First-principles data

1. tetragonal LaGa$_6$Zn (P4/mmm): PET-MAD-S 1.6 (machine-learned potential) (remark: without LO-TO splitting) highest phonon wavenumber at q = 0 (without LO–TO splitting) 238 cm^-1
2. tetragonal ordered InP$_{0.4}$As$_{0.6}$ (I$\bar{4}$m2): HSE06 calculated min. direct gap 0.738 eV; vs experimental value: InP0.4As0.6 (alloy, F-43m): band gap 0.79 eV (film, 77 K, photoluminescence)
3. wurtzite MgTe (P63mc): PET-MAD-S 1.6 (machine-learned potential) mean atomic volume 33.8 Å³/atom; vs experimental value: volume 32.42 Å³/atom (diffraction)
4. Ca2MgBiAs (Cmc21): PET-OMAD-S (machine-learned potential) formation energy per atom -0.91 eV atom⁻¹
5. trigonal ZrHfMo (P3m1): PBEsol basal-plane resistivity scaling figure of merit (ρ$_{0λ}$) 15.48 10⁻¹⁶ Ω m², bulk resistivity × MFP, c direction 5.338 10⁻¹⁶ Ω m², Hill-averaged Poisson ratio 0.372, polycrystalline longitudinal sound velocity 4.230 km s⁻¹, shear sound speed (polycrystalline) 1.908 km s⁻¹, Debye temperature (elastic) 240.0 K
6. rhombohedral TiNbC (R3m): r2SCAN formation energy per atom -0.66 eV atom⁻¹
7. Nb6GaBi (Pm-3): PBEsol formation energy per atom -0.09 eV atom⁻¹
8. Mg2Zn3SSe4 (R3m): r2SCAN frequency of the lowest Γ-point optical mode (negative values denote imaginary frequencies) 37.42 cm^-1, ⟨ε$_∞$⟩ 5.293, long-wavelength refractive index n$_∞$ averaged over polarisation directions 2.301, optical anisotropy Δn (n$_e$ − n$_o$) -0.043
9. tetragonal ordered Sn$_{0.5}$Ge$_{0.5}$N (I$\bar{4}$2d): PBEsol N(E) within ~0.2 eV of E$_F$ 0.035 states/eV per atom
10. cubic IrRhHgGa (F$\bar{4}$3m): vdW-DF2 formation energy per atom 0.10 eV atom⁻¹
11. delta-gallium selenide, +1% uniaxial strain along [1-100]: rVV10 calculated band gap 0.25 eV; vs experimental value: GaSe (P63mc): band gap 3.0 eV (film, 2 layers, 77 K, scanning tunnelling spectroscopy)
12. triclinic LaSeO$_3$F (P$\bar{1}$), -4.5% uniaxial strain along [001], other dimensions held: M08-SO calculated min. direct gap 8.328 eV
13. tetragonal HfTiPd (P4/nmm): r²SCAN+SOC mean atomic volume 17.6 Å³/atom
14. NaCaSeCl (R3m): LDA calculated min. direct gap 2.644 eV
15. monoclinic ordered Hf$_2$AlSi$_{0.5}$Ge$_{1.5}$ (Cm): r2SCAN mean interatomic distance between silicon and its 9 nearest neighbouring atoms 2.696 Å, mean interatomic distance between germanium and its 9 nearest neighbouring atoms 2.721 Å
16. cubic ordered Sn$_{0.375}$Ge$_{0.625}$ (P$\bar{4}$3m): r2SCAN N(E) within ~0.2 eV of E$_F$ 0.059 states/eV per atom